Formula	Symmetry	Case	Functional	Remark	Result	experiment
InLaRu	P31m	neutral In antisite on the Ru site (next to 6 In and 3 La), periodic cell with 27 atoms	HSE	-	DOS near EF (about ±0.4 eV) 0.552 states/eV per atom	-
CuMoO4(110) slab	Cmcm	4.8 Å thick	GGA-PBEsol	-	CBM depth below vacuum 7.06 eV	-
ZrP2O6F2	P-3m1	-	r2SCAN+D3(BJ)	-	V/N 13.6 Å³ per atom	-
orthorhombic FeS2	-	-	MS1	doubtful: it includes the strain energy of another functional's geometry	formation enthalpy -0.57 eV atom⁻¹	formation enthalpy = -169.45 kJ/mol (marcasite, 298.15 K)
GeSi2	P21/m	neutral Ge monovacancy (next to 2 Ge and 2 Si), periodic cell with 48 atoms	HSE	-	theoretical energy separation between the highest filled and lowest empty states 0.000 eV	-
ZnBi2MnO6	R3	neutral O vacancy (3-fold site), 30-atom cell, from the pure elements	GAM	doubtful: it includes the strain energy of another functional's geometry	defect formation enthalpy ΔHf 2.51 eV	-
CoIr2Sc3(010) slab	Cmmm	20.1 Å thick	r2SCAN+rVV10	-	DOS near EF (about ±0.2 eV) 0.423 states/eV per atom; near-EF spin polarization -11.56 %; maximum site-projected spin moment 1.568 μB	-
AlO8ScTa2	P1	-	GGA-PBEsol	-	theoretical Eg 3.09 eV	-
ClNb4S12Se11Sn8	P3m1	-	r²SCAN	-	DOS near EF (about ±0.4 eV) 0.204 states/eV per atom	-
CIn2NV4	P-3m1	-	GGA-PBEsol	-	C33 290.3 GPa; C44 107.8 GPa; Hill-averaged Poisson ratio 0.252; longitudinal wave velocity of the polycrystalline aggregate 6.414 km s⁻¹; polycrystalline transverse sound velocity 3.696 km s⁻¹; θD from elastic constants 521.3 K	-
Ga2InTe3	C2/m	-	rev-vdW-DF2	-	direction-averaged hole mass mh (harmonic mean) 0.257 m₀	-
SnHfSi2O7	C2	Ge substituting for Si, 16.7% Ge	HSE	-	theoretical maximum bandgap in the neighbourhood of the Fermi energy 4.109 eV; theoretical energy separation between the highest filled and lowest empty states 4.109 eV	-
kyanite (Al2SiO5)	P-1	In substituting for Si (site 1 of 2), 1 in 4	GGA-PBEsol	-	total spin moment per cell 1 μB; maximum site-projected spin moment 0.324 μB	-
Br3ClMgRb2(100) slab	Immm	12.5 Å thick	GGA-PBEsol	-	ionization potential 5.63 eV	-
CuGeTi(11-20) slab	P63mc	6.1 Å thick	r²SCAN	-	E_surf 1.75 J m-2	-
tetragonal Heusler FeRh2Sn(100) slab	-	8.2 Å thick	r²SCAN	-	electron work function 4.45 eV	-
Fe3CoP4	Pm	-	MGGAC	-	DOS near EF (about ±0.4 eV) 0.312 states/eV per atom; near-EF spin polarization -14.65 %; maximum site-projected spin moment 0.753 μB	-
GaMnNi2	I4/mmm	-	PBEsol+SOC	-	theoretical Eg 0.00 eV	GaMnNi2 (phase not stated): band gap = 0 eV (metallic, no gap)
BiIO4	Pca21	P substituting for O (site 2 of 4), on 1 of 16 sublattice sites	r2SCAN+rVV10	-	substitution energy 4.68 eV	-
PdRuTi4	P4/mmm	-	MACE-MPA-0 (machine-learned potential)	-	Hill shear modulus 64.54 GPa; Young's modulus E in the Hill approximation 171.6 GPa; C11 275.5 GPa; C12 105.8 GPa; C13 129.2 GPa; C33 232.7 GPa	-
CMoS	Cmc21	Cl substituting for S, on 1 of 12 sublattice sites	OFR2	-	DOS near EF (about ±0.4 eV) 0.239 states/eV per atom	-
LaLiSn2	Cmcm	-	r²SCAN	-	cell parameter a 4.627 Å; unit-cell edge length b 19.26 Å; c-axis length 4.545 Å	-
AgZnIn	P3m1	Sn substituting for In, 1 in 9	HISS	-	DOS near EF (about ±0.4 eV) 0.280 states/eV per atom	-
In4GaN5	R3m	neutral N vacancy (site 1 of 5), 30-atom cell	HSE	doubtful: the k-mesh, or the interpolation on it, may be too coarse	theoretical maximum bandgap in the neighbourhood of the Fermi energy 1.069 eV; total spin moment per cell 0.500 μB	Ga0.2In0.8N (alloy, P63mc): band gap = 0.98 eV (film, 10 K, photoluminescence)